| formula | symmetry | case | experimental value | method | remark | result |
|---|---|---|---|---|---|---|
| orthorhombic AlInPBi | Pmm2 | - | - | PET-MAD-S 1.6 (machine-learned potential) | - | compression modulus 54 GPa |
| trigonal Sn<sub>3</sub>SSe<sub>5</sub> | P3m1 | - | - | r2SCAN+D3(BJ) | - | E<sub>form</sub> -0.5 eV per atom |
| tetragonal MgPtSi | P4/nmm | - | - | AM05 | - | D(E) averaged from about 0.2 eV below to about 0.2 eV above E<sub>F</sub> 0.524 states/eV per atom |
| tetragonal TiSi<sub>3</sub>C<sub>4</sub> | P-4m2 | - | - | AK13 | - | conduction-band effective mass 0.42 mₑ |
| tetragonal Ti<sub>4</sub>CuHg<sub>3</sub> | I4/mmm | - | - | r2SCAN | - | crystal density 10.14 g/cm^3; mean nearest-neighbour distance 2.903 Å; a-axis lattice constant 5.889 Å; c lattice constant 8.091 Å; mean separation ⟨d⟩ between mercury and its 12 closest neighbors 2.917 Å; mean separation ⟨d⟩ between copper and its 12 closest neighbors 2.917 Å |
| tetragonal WTi<sub>3</sub>C<sub>4</sub> | I4/mmm | - | - | r2SCAN | - | phonon contribution to the basal-plane electrical resistivity at room temperature 26.53 μΩ cm; c-axis electron-phonon resistivity at room temperature 35.18 μΩ cm; EPC constant λ 0.651; conduction-electron mean free path at room temperature 4.818 nm |
| tetragonal AgNi<sub>2</sub>AlO<sub>4</sub> | I-42m | +2.4% biaxial strain in the (110) plane, other dimensions held | - | PBEsol+DMFT | - | largest screened d-shell local moment in the paramagnetic phase 1.918 μ_B; largest instantaneous d-shell magnetic moment 1.944 μ_B |
| orthorhombic HfNbV<sub>2</sub>C<sub>4</sub> | Pmm2 | on the lattice of HfNbTi2C4 | - | r2SCAN+SOC | - | D(E) averaged from about 0.2 eV below to about 0.2 eV above E<sub>F</sub> 0.428 states/eV per atom |
| orthorhombic NaTlSeTe | I2<sub>1</sub>2<sub>1</sub>2<sub>1</sub> | - | - | PBEsol | - | reciprocal of the direction-averaged inverse hole effective mass 0.330 mₑ; G<sub>VRH</sub> 4.71 GPa; E<sub>VRH</sub> 13.08 GPa; Hill-averaged Poisson ratio 0.390; speed of sound (longitudinal, polycrystalline) 2.244 km s⁻¹ |
| tetragonal CuAuMnGeSe<sub>4</sub> | I-4 | - | - | LDA | doubtful: it includes the strain energy of another functional's geometry | ΔH<sub>mix</sub> relative to Cu<sub>2</sub>MnGeSe<sub>4</sub> (I-42m) and Au<sub>2</sub>MnGeSe<sub>4</sub> (I-42m) -1.462 meV/atom |
| tetragonal Na<sub>2</sub>InGaS<sub>4</sub> | I-4 | - | - | PBEsol | - | lowest q = 0 optical phonon frequency ν<sub>opt</sub> (minus sign if imaginary) 81.70 cm-1; average electronic part of the relative permittivity 4.676; directionally averaged long-wavelength refractive index 2.163; double refraction (n<sub>e</sub> − n<sub>o</sub>) 0.012 |
| trigonal Cd<sub>2</sub>HgTe<sub>3</sub> | P3m1 | - | - | PBEsol | - | lowest q = 0 optical phonon frequency ν<sub>opt</sub> (minus sign if imaginary) 21.90 cm-1; directionally averaged lattice thermal conductivity κ<sub>L</sub> at room temperature 2.284 W/(m K); in-plane (⊥ c) lattice thermal conductivity at room temperature 2.361 W/(m K); lattice contribution to the c-axis thermal conductivity at room temperature 2.130 W/(m K); isotropic average of the lattice thermal conductivity tensor at room temperature in the absence of isotopic disorder 2.303 W/(m K) |
| trigonal Be<sub>2</sub>PbZnTe<sub>4</sub> | P3m1 | on the lattice of Be2HgZnTe4 | - | r2SCAN | without LO-TO splitting | top zone-centre optical mode 488 cm-1 |
| rhombohedral In<sub>5</sub>AsSb<sub>4</sub> | R3m | on the lattice of Ga5AsSb4 | - | PET-OMAD-S (machine-learned potential) | - | lowest q = 0 optical phonon frequency ν<sub>opt</sub> (minus sign if imaginary) -26.48 cm-1 |
| orthorhombic Y<sub>2</sub>Ti<sub>3</sub>MnAl<sub>4</sub>C<sub>2</sub> | Fmmm | - | - | r2SCAN+rVV10 | not the ground state | magnetization M 0.2 μB/atom |
| orthorhombic FeBr<sub>4</sub> | Cmmm | - | - | rVV10 | - | frequency of the highest optical mode at Γ in the computed cell 264.8 cm-1; maximum atom-resolved spin moment 1.834 μ_B |
| hexagonal Mn<sub>3</sub>Sn | P6<sub>3</sub>/mmc | - | volume 15.77 Å³/atom (diffraction) | PBEsol | - | V/N 13 Å3/atom |
| orthorhombic HfZrTi<sub>2</sub>Ta<sub>4</sub>Ge<sub>4</sub> | Amm2 | - | - | r2SCAN | - | D(E) averaged from about 0.4 eV below to about 0.4 eV above E<sub>F</sub> 0.507 states/eV per atom |
| Rb4H3I | Pm-3m | - | - | PBEsol | - | reciprocal of the direction-averaged inverse hole effective mass 1.721 mₑ; G<sub>VRH</sub> 6.84 GPa; E<sub>VRH</sub> 17.14 GPa; frequency of the highest optical mode at Γ in the computed cell 382.4 cm-1; Hill-averaged Poisson ratio 0.254; speed of sound (longitudinal, polycrystalline) 2.787 km s⁻¹ |
| Pt2ZnGa2 | P-3m1 | - | - | HSE06 | - | calculated band gap 0.0 eV |
| hexagonal SrAg<sub>5</sub> | P6/mmm | -3% biaxial strain in the (11-20) plane | unstrained SrAg5 (hexagonal, P6/mmm): a = 5.67, c = 4.62 Å (x-ray diffraction), density 8.16 g/cm³ | r2SCAN | - | a-axis lattice constant 5.619 Å; c lattice constant 4.488 Å; crystal density 8.214 g/cm^3; mean nearest-neighbour distance 2.841 Å; minimum first-shell coordination distance d<sub>min</sub> of Ag 2.751 Å; distance from silver to the furthest atom in its first coordination sphere 2.955 Å |
| cubic Li<sub>3</sub>VTe<sub>4</sub> | P-43m | - | - | PBEsol | - | reciprocal of the direction-averaged inverse hole effective mass 1.057 mₑ; second-order elastic constant C<sub>11</sub> 18.67 GPa; second-order elastic constant C<sub>12</sub> 2.32 GPa; second-order elastic constant C<sub>44</sub> -0.05 GPa |
| Au3Sn6BiSb2 | C2/m | -0.75% uniaxial strain along [001] | - | HISS | - | D(E) averaged from about 0.4 eV below to about 0.4 eV above E<sub>F</sub> 0.373 states/eV per atom; E(ε) − E(0) 0.172 meV/atom; tension-positive uniaxial stress -0.423 GPa |
| Sr6STeSe4 | C2/m | - | - | PBEsol | doubtful | conduction-band effective mass 0.37 mₑ |